Computed values

Q: What does r2SCAN give for W2YCsO8 (P-3m1, trigonal) (remark: doubtful)?
A: The harmonic average of the effective mass of holes over crystal directions is 3.504 m_0.

Q: What does HSE06 give for LuTaN2O (Pmc21)?
A: The calculated minimum direct band gap is 3.123 eV.

Q: What does SevenNet-0 (machine-learned potential) give for ZrScF6 (Fm-3m, cubic)?
A: The volume per atom is 18.5 Å3/atom.

Task: estimate the r2SCAN result for Cu2YMg2 (I4/mmm, tetragonal).
Answer: density of states N(E) averaged over approximately EF ± 0.2 eV 0.562 states/eV per atom

Q: What does LDA give for AgHg2GaSe2S2 (Fmm2)?
A: The Hill shear modulus is 17.70 GPa, the VRH-averaged elastic modulus E is 48.73 GPa, the highest zone-center phonon frequency of the computed cell is 323.1 cm⁻¹, the mixing enthalpy with respect to I-42m AgHg2GaSe4 and I-42m AgHg2GaS4 is 5.191 meV atom⁻¹, the Poisson's ratio (Voigt–Reuss–Hill average) is 0.376 and the polycrystalline longitudinal sound velocity is 3.603 km s⁻¹.

Q: What does r2SCAN+rVV10 give for Hf2S3Se (Pm, monoclinic)?
A: The a-axis lattice constant is 5.988 Å, the lattice constant b is 3.660 Å, the c lattice constant is 6.337 Å, the ρ_calc is 6.363 g/cc, the mean nearest-neighbour distance is 2.560 Å and the β (conventional cell) is 90.13 deg.

Task: estimate the MACE-MPA-0 (machine-learned potential) result for In3AlSr2 (Cm, monoclinic).
Answer: volume per atom 28.8 Å3/atom

Task: estimate the HSE06 result for Ga4BP5 (I-4).
Answer: calculated energy band gap 2.13 eV

Q: What does SevenNet-l3i5 (machine-learned potential) give for SnCuAg2S4 (I-4, tetragonal)?
A: The elastic stiffness constant C44 is 17.19 GPa, the Poisson's ratio (Voigt–Reuss–Hill average) is 0.403, the polycrystalline longitudinal sound velocity is 3.894 km s⁻¹, the shear sound speed (polycrystalline) is 1.568 km s⁻¹ and the Debye temperature ΘD from the average sound velocity is 185.8 K.

Task: estimate the WC result for chalcopyrite GaAgSe2.
Answer: calculated energy band gap 0.17 eV
Experiment gives GaAgSe2 (I-42d) a band gap of 1.76 eV (powder, room-temperature reflectance).

Q: What does PBEsol give for WHf4 (I4/m, tetragonal)?
A: The elastic stiffness constant C33 is 222.4 GPa, the elastic stiffness constant C44 is 61.09 GPa, the Poisson's ratio (Voigt–Reuss–Hill average) is 0.311, the polycrystalline longitudinal sound velocity is 3.570 km s⁻¹, the shear sound speed (polycrystalline) is 1.868 km s⁻¹ and the Debye temperature ΘD from the average sound velocity is 228.5 K.

Task: estimate the LDA result for CuAuCaSi2 (I-4m2, tetragonal).
Answer: density of states N(E) averaged over approximately EF ± 0.2 eV 0.278 states/eV per atom

Task: estimate the rVV10 result for Ga2AlN3 (P3m1) (+3% uniaxial strain along [0001]).
Answer: strain energy 11.04 meV atom⁻¹ and longitudinal stress in uniaxial tension (+) or compression (−) 10.22 GPa

Task: estimate the PET-OMAD-S (machine-learned potential) result for La4S2TeSeH4 (C2/m, monoclinic).
Answer: bulk elastic modulus 67 GPa

Q: What does PBEsol give for Au2B (P6_3/mmc, hexagonal)?
A: The density of states N(E) averaged over approximately EF ± 0.2 eV is 0.331 states/eV per atom, the ħω_p (directional average) is 6.663 eV, the Drude plasma frequency for light polarized in the basal plane is 6.111 eV, the bare c-axis plasma frequency ωp,c is 7.650 eV, the ⟨ρλ⟩ (orientational average) is 9.972 10⁻¹⁶ Ω m² and the ρλ figure of merit for basal-plane transport is 10.89 10⁻¹⁶ Ω m².

Task: estimate the r2SCAN result for CdNb2O6 (C2/m).
Answer: lowest zone-center optical phonon frequency (negative if imaginary) 89.26 cm⁻¹

Task: estimate the PET-OMat-S (machine-learned potential) result for CdLiCsSe2 (I-4m2, tetragonal).
Answer: bulk elastic modulus 21 GPa

Q: What does r2SCAN give for Hf2N2S (P-3m1, trigonal) (+0.75% uniaxial deformation along [0001])?
A: The calculated minimum direct band gap is 2.348 eV.

Task: estimate the PET-OMat-S (machine-learned potential) result for BaPt3Ga2 (P6/mmm).
Answer: bulk elastic modulus 110 GPa

Task: estimate the r2SCAN result for BiNaSeTe (R3m, rhombohedral).
Answer: a-axis lattice constant 4.338 Å, c lattice constant 21.96 Å, ρ_calc 6.104 g/cc and mean nearest-neighbour distance 3.033 Å

Q: What does MS2 give for Al2InNAs2 (I-4m2, tetragonal) ((001) in-plane biaxial strain of +2%)?
A: The volume per atom is 19.3 Å3/atom.

Task: estimate the HSEsol result for InAgSe2 (R-3m, rhombohedral) (+0.75% uniaxial deformation along [1-100]).
Answer: strain energy -1.562 meV atom⁻¹ and longitudinal stress in uniaxial tension (+) or compression (−) -0.129 GPa

Q: What does r2SCAN-L give for Cu3CoTi4 (P4mm, tetragonal)?
A: The density of states N(E) averaged over approximately EF ± 0.2 eV is 0.790 states/eV per atom.

Task: estimate the PBEsol result for Ta2Si (I4/mcm, tetragonal) (-1.2% uniaxial deformation along [100]).
Answer: density of states N(E) averaged over approximately EF ± 0.2 eV 0.554 states/eV per atom, strain energy 1.753 meV atom⁻¹ and longitudinal stress in uniaxial tension (+) or compression (−) -2.892 GPa

Q: What does r2SCAN+D3(BJ) give for TiSe3 (Cmcm)?
A: The E_form is -0.96 eV per atom.

Task: estimate the r2SCAN result for PdRh (P3m1, trigonal).
Answer: phonon-limited basal-plane resistivity at 300 K 12.37 μΩ-cm, phonon resistivity ρph parallel to c at T = 300 K 18.91 μΩ-cm, electron-phonon coupling strength λ 0.359 and 300 K electron mean free path 5.386 nm

Task: estimate the LDA result for Fe3YLa2Si6 (C2/m, monoclinic) (sheared by +2.25% between the [100] and [010] axes).
Answer: density of states N(E) averaged over approximately EF ± 0.4 eV 0.751 states/eV per atom

Task: estimate the LDA result for antiperovskite InSc3N (-1% uniaxial deformation along [111]).
Answer: volume per atom 16.6 Å3/atom
Experimentally, unstrained InSc3N (Pm-3m) has a volume of 17.60 Å³/atom (diffraction).

Q: What does N12 give for CdAu2SiTe4 (I-42m, tetragonal)?
A: The E_form is -0.08 eV per atom.

Task: estimate the PBEsol result for Cd4SrSe2S3 (Immm, orthorhombic) (remark: doubtful).
Answer: mean high-frequency relative permittivity 9.545 and directionally averaged long-wavelength refractive index 3.090

Q: What does PBEsol give for Au4Fr4SeS3 (Imm2, orthorhombic)?
A: The E_form is -0.70 eV per atom.

Q: What does r2SCAN+D3(BJ) give for SiAsS (P-1, triclinic) (+1.2% uniaxial deformation along [100]) (remark: without LO-TO splitting)?
A: The highest phonon wavenumber at q = 0 (without LO–TO splitting) is 543 cm⁻¹.